1T-SnSe₂ / MACE-MPA-0+D3(BJ) (machine-learned potential) / bulk modulus B 27 GPa
Ni1 Pd1 Se2 Te2 (#10) / PET-OMat-S (machine-learned potential) / lowest zone-center optical phonon frequency (negative if imaginary) 65.86 1/cm
Be4 Se7 Te1 (#216) / PBE+D3(BJ) / atomic volume 23.6 Å³/atom
Hg2 S1 Se1 (#156) / DFT-PBEsol / lowest zone-center optical phonon frequency (negative if imaginary) 20.99 1/cm
Se4 Sn1 Ti1, two-dimensional (2D) nanosheet, -1.5% biaxial strain in its plane / DFT-PBEsol / vacuum work function 5.58 eV
Al1 In1 Te2 (#166), +1.2% uniaxial strain along [11-20] / DFT-PBE / DOS within ~0.2 eV of EF 0.186 states/eV per atom / average electron speed at the Fermi level 6.811 10⁵ m/s / total energy per atom referenced to zero strain 0.498 meV atom⁻¹ / uniaxial tensile stress (negative in compression) 0.485 GPa
bromellite (BeO) / DFT-HSE06 / calculated smallest direct gap 9.347 eV [lab value: band gap 10.6 eV]
CdSiP2 (R3m) / AM05 (remark: doubtful: it includes the strain energy of another functional's geometry) / enthalpy of formation 0.00 eV atom⁻¹ [lab value: CdSiP2 (I-42d): formation enthalpy -108.8 kJ/mol]
cubic SrZrO₃ (#221) / DFT-PBE / atomic volume 14.6 Å³/atom [lab value: SrZrO3 (Pnma): volume 13.79 Å³/atom (diffraction)]
GeSi3 (P21/m), at 4.5 GPa / DFT-PBE / calculated energy gap 0.21 eV
CrBi2SnO6 (R3) / DFT-PBEsol / enthalpy of formation -1.43 eV atom⁻¹
Al2 As6 Ga3 In1 (#156), -1% biaxial strain in the (11-20) plane / DFT-r2SCAN / direction-averaged hole mass mh (harmonic mean) 0.232 m_e / total energy per atom referenced to zero strain 2.334 meV atom⁻¹ / mean in-plane normal stress in the tension-positive convention -1.544 GPa
In1 Sb1 Se3, two-dimensional (2D) nanosheet / DFT-PBEsol / enthalpy of formation -0.36 eV atom⁻¹
high-temperature clinoenstatite (MgSiO₃) / DFT-PBEsol / calculated smallest direct gap 4.735 eV [lab value: MgSiO3 (enstatite, Pbca): band gap 8.8 eV (300 K, normal-incidence specular reflectance)]
InS (P63/mmc), started as NiAs type / PBE+D3(BJ) / electronic DOS g(EF) 0.315 states/eV per atom / average electron speed at the Fermi level 7.343 10⁵ m/s / energy per atom referenced to the P63/mmc structure 104.2 meV atom⁻¹
Al1 Cd1 In1 Te4 (#82), at 3 GPa / DFT-PBE / atomic volume 32.2 Å³/atom
Al1 Co2 Ti1 (#123), -4.5% uniaxial strain along [001] / DFT-r2SCAN / DOS within ~0.2 eV of EF 0.289 states/eV per atom / average electron speed at the Fermi level 4.376 10⁵ m/s / spin polarization near the Fermi level 86.97 % / max. atomic spin moment ms 0.832 Bohr magnetons / total energy per atom referenced to zero strain 19.12 meV atom⁻¹ / uniaxial tensile stress (negative in compression) -12.05 GPa [lab value: unstrained Al1 Co2 Ti1 (Fm-3m): ordered moment 0.35 μB (for Co)]
LaPdBiSb (P4/nmm) / PW91 / DOS within ~0.2 eV of EF 0.642 states/eV per atom
Ge1 Si1 Sn2 (#115) / PBE+D3(BJ) / bulk modulus B 50 GPa
Ge1 N4 Si2 (#11), +2% biaxial strain in the (001) plane, other dimensions held / HSE06@PBE / calculated smallest direct gap 5.222 eV
Al1 Ga1 In6 N8 (#156), -3% uniaxial strain along [0001] / PBE+D4 / calculated energy gap 0.48 eV
CoVSi2 (P4/mmm) / optB86b-vdW / DOS within ~0.2 eV of EF 0.873 states/eV per atom / average electron speed at the Fermi level 1.961 10⁵ m/s
AlP (P63mc), on the lattice of AlAs / GW (G0W0@PBE) / calculated smallest direct gap 2.832 eV [lab value: unstrained AlP (F-43m): smallest direct gap 3.62 eV (experimental value from Madelung's handbook)]
La1 O7 Sc1 Si2 (#5), on the lattice of LuScSi2O7 / DFT-HSE06 / calculated energy gap 6.86 eV